DFT results

## CoPtRu₂Al₄ [P4mm, no. 99]
DFT (PBEsol) results
density of electronic states g(E) within roughly 0.2 eV on either side of the Fermi level: 0.565 states/eV per atom
G_VRH: 99.42 GPa
Young's modulus E in the Hill approximation: 257.1 GPa
C11: 290.9 GPa
C12: 178.2 GPa
C13: 144.0 GPa

## Fe₃Ir₂Ni₅ [P3m1, no. 156], -1.5% uniaxial strain along [0001]
DFT (r2SCAN) results
net magnetization: 1.27 μB per atom

## Pd₂CuSb [Immm, no. 71]
PET-OMat-S (machine-learned potential) results
remark: doubtful
incompressibility: 131 GPa

## MnCoNi₁₄ [Amm2, no. 38], -1.2% uniaxial strain along [010]
hybrid DFT (HSE06) results
net magnetization: 1.07 μB per atom

## lithium monouranate (Li₂UO₄) [Cmmm, no. 65]
revPBE0 results
remark: doubtful: it relaxed to a cell whose proportions differ from the given one's by over 8%
atomic volume: 13.5 Å³/atom
experimental value: Li2UO4 (Pnma): volume = 11.73 Å³/atom (diffraction)

## TaSe2 [Fmm2], -1% biaxial strain in the (010) plane
r2SCAN+D3(BJ) results
lattice parameter along the a axis: 3.423 Å
unit-cell parameter b: 13.07 Å
lattice parameter c: 5.895 Å
density: 8.539 g/cm³
mean nearest-neighbour (NN) spacing: 2.581 Å
shortest Se–neighbor distance in the first coordination shell: 2.581 Å
experimental value: unstrained TaSe2 (α): density = 8.6 g/cm³

## ZrMn₂Pd₉ [P4/mmm, no. 123]
WC results
density of electronic states g(E) within roughly 0.4 eV on either side of the Fermi level: 0.738 states/eV per atom
spin polarization around the Fermi energy: 11.05 %
largest atomic spin magnetic moment: 3.842 Bohr magnetons

## Ti₅In₄ [I4/mmm, no. 139], +6.75% shear strain between [100] and [001]
DFT (r2SCAN) results
mean nearest-neighbour (NN) spacing: 2.804 Å
shortest In–neighbor distance in the first coordination shell: 2.843 Å
distance from indium to the furthest atom in its first coordination sphere: 3.467 Å

## HfZrCN [P4mm]
DFT (r2SCAN) results
formation energy per atom: -1.61 eV/atom

## LuAl₂Ga₆ [P6/mmm, no. 191]
rSCAN results
remark: doubtful: the k-mesh, or the interpolation on it, may be too coarse
density of electronic states g(E) within roughly 0.2 eV on either side of the Fermi level: 0.336 states/eV per atom

## Nb₃Si₂ [P4/mbm, no. 127]
optB88-vdW results
computed band gap E_g: 0.00 eV

## Au2CdGeS3Te [Cm]
MACE-MPA-0 (machine-learned potential) results
formation energy per atom: -0.20 eV/atom